Computed values

Ba₂TiSnO₆ (barium titanium tin oxide) (space group Fm3̄m, #225), +1.5% equibiaxial strain in (110) by DFT (PBE) -> energy relative to the unstrained cell 5.530 meV/atom, mean in-plane stress, positive in tension 4.366 GPa
ScNbPS₂ (space group R3m, #160) by PBE+D3(BJ) -> density 4.165 g/cm³, mean distance to the nearest neighbour 2.484 Å, lattice constant a 3.503 Å, lattice constant c 26.23 Å, mean distance from the S site to its 3 nearest neighbours 2.474 Å
SiO₂ (space group P6₂22, #180), -1% equibiaxial strain in (0001) by PET-OMAD-S (machine-learned potential) -> energy relative to the unstrained cell 1.172 meV/atom, mean in-plane stress, positive in tension -1.347 GPa
Li₂MnV₃O₈ (lithium manganese vanadium oxide) (space group R3m, #160), P = 8 GPa by DFT (PBE) -> lattice constant a 5.709 Å, lattice constant c 14.45 Å, density 4.270 g/cm³, mean distance to the nearest neighbour 1.912 Å, shortest distance from Li to its first shell of neighbours 1.872 Å, longest distance from Li to its first shell of neighbours 2.051 Å
TaP (tantalum phosphide) (space group I4₁md, #109), [100]–[001] shear strain: +3.38% by DFT (r2SCAN) (remark: without LO-TO splitting) -> highest zone-center phonon frequency 412 cm-1; vs expt.: unstrained TaP (I41md): highest zone-centre phonon = 411 cm⁻¹ (single crystal, Raman at room temperature)
Pb₂SiSe₄ (space group P2₁/c, #14), +3% [001] uniaxial strain, lateral dimensions fixed by HSE06@PBE -> theoretical smallest direct gap 2.427 eV
PbZnS₂ (lead zinc sulfide) (space group R3̄m, #166) by DFT (PBEsol) -> formation energy -0.50 eV/atom
r-BN (space group R3m) by GFN1-xTB (tight binding) (remark: without LO-TO splitting) -> highest zone-center phonon frequency 1255 cm-1; vs expt.: highest zone-centre phonon = 1366 cm⁻¹ (rhombohedral, ABC stacking, powder, Raman spectroscopy)
Cu₂InAlS₄ (copper indium aluminum sulfide) (space group P3̄m1, #164) by DFT (PBE) (remark: without LO-TO splitting) -> highest zone-center phonon frequency 441 cm-1
La₂PbGeO₆ (space group P4/mmm, #123) by DFT (PBEsol) (remark: doubtful) -> density of states within about 0.2 eV of the Fermi level 0.533 states/eV per atom
SnSi₇C₈ (space group P3m1, #156), [112̄0]–[0001] shear strain: +4.5% by DFT (PBE) -> theoretical smallest direct gap 2.346 eV
GaAlNAs (space group P3m1), -1% biaxial strain in the (0001) plane by DFT (r2SCAN) -> volume 16.3 Å³/atom
pyrophanite (MnTiO₃) (space group R3̄, #148) by DFT (PBEsol) -> volume 10.6 Å³/atom; vs expt.: volume = 10.89 Å³/atom (diffraction)
CsFeZrF₇ (cesium iron zirconium fluoride) (space group Cmcm, #63) by PBE+U -> net magnetic moment 0.40 μB/atom
ScGa₂AlO₆ (scandium gallium aluminum oxide) (space group Cm, #8) by SevenNet-0 (machine-learned potential) (remark: without LO-TO splitting) -> highest zone-center phonon frequency 718 cm-1
Sn₂SbNbO₆ (space group Amm2, #38) by DFT (PBEsol) -> density 5.566 g/cm³, mean distance to the nearest neighbour 2.015 Å, lattice constant a 6.330 Å, lattice constant b 3.776 Å, lattice constant c 13.68 Å, mean distance from the Sn site to its 5 nearest neighbours 2.405 Å
AuScO₂ (gold scandium oxide) (space group P4/mmm, #123), lattice parameters set to AuAlO₂ values by rVV10 -> density of states within about 0.2 eV of the Fermi level 0.535 states/eV per atom, mean Fermi velocity 2.388 10⁵ m/s
Na₃LiFe₄Se₈ (sodium lithium iron selenide) (space group P1, #1) by DFT (r2SCAN) (remark: doubtful: it includes the strain energy of another functional's geometry) -> formation energy -0.77 eV/atom
Pt₁₀Zn₃Sn₃ intermetallic (space group Amm2, #38), +2.4% (100) biaxial strain, out-of-plane dimension fixed by DFT (PBEsol) -> energy relative to the unstrained cell 22.20 meV/atom, mean in-plane stress, positive in tension 8.891 GPa
modified-fluorite RuO₂ by DFT (PBEsol) -> density of states within about 0.4 eV of the Fermi level 0.488 states/eV per atom, shear modulus (Hill average) 162.4 GPa, Young's modulus (Hill average) 415.6 GPa, elastic constant C11 505.4 GPa, elastic constant C12 218.3 GPa, elastic constant C44 176.4 GPa; vs expt.: C44 = 144 GPa (cubic Pa-3, Brillouin scattering)
TiSiO₄ (space group F4̄3m, #216) by DFT (PBE) -> volume 21.0 Å³/atom
HfTi2TaO8 (space group Imm2), on the lattice of HfTi2VO8 by WC -> density of states within about 0.4 eV of the Fermi level 0.398 states/eV per atom, spin polarisation near the Fermi level 48.59 %, largest spin moment on one atom 0.412 μB
TaNbW₂C₄ (tantalum niobium tungsten carbide) (space group P2/m, #10) by PET-OMat-S (machine-learned potential) -> volume 10.9 Å³/atom
In₂Al₂N₃P (space group Pmm2, #25), lattice parameters set to Ga₂Al₂N₃P values by DFT (LDA) -> density of states within about 0.2 eV of the Fermi level 0.057 states/eV per atom
VPtNi (space group Imm2), -1% uniaxial strain along [100] by DFT (PBEsol) -> density of states within about 0.2 eV of the Fermi level 0.763 states/eV per atom, mean Fermi velocity 3.784 10⁵ m/s, energy relative to the unstrained cell 1.265 meV/atom, uniaxial stress, positive in tension -3.463 GPa
VMnAg₅ intermetallic (space group Cm, #8) by DFT (PBE) (remark: not the ground state) -> net magnetic moment 0.97 μB/atom
MgZnCl₄ (magnesium zinc chloride) (space group P4̄m2, #115) by DFT (LDA) -> mean electron effective mass 0.41 m_e
MgYAuPb intermetallic (space group F4̄3m, #216), +2% equibiaxial strain in (001) by DFT (PBE) (remark: doubtful) -> energy relative to the unstrained cell 2.549 meV/atom
ZrMoS₄ (zirconium molybdenum sulfide) (space group P6̄m2, #187), -1.6% [0001] uniaxial strain by PBE+D3(BJ) -> mean transverse strain 0.079 %
SnSi₅ (tin silicide) (space group Imm2, #44), -3% equibiaxial strain in (001) by vdW-DF-cx -> volume 21.9 Å³/atom
Y₂O₃ (yttrium oxide) (space group P3̄m1, #164), lattice parameters set to La₂O₃ values by PET-OMat-S+D3(BJ) (machine-learned potential) -> elastic constant C11 112.7 GPa, elastic constant C12 38.02 GPa, elastic constant C13 27.12 GPa, elastic constant C33 95.87 GPa, elastic constant C44 26.72 GPa
rhombohedral perovskite LaAlO₃, +3% equibiaxial strain in (0001) by DFT (LDA) -> strain normal to the (0001) plane -1.379 %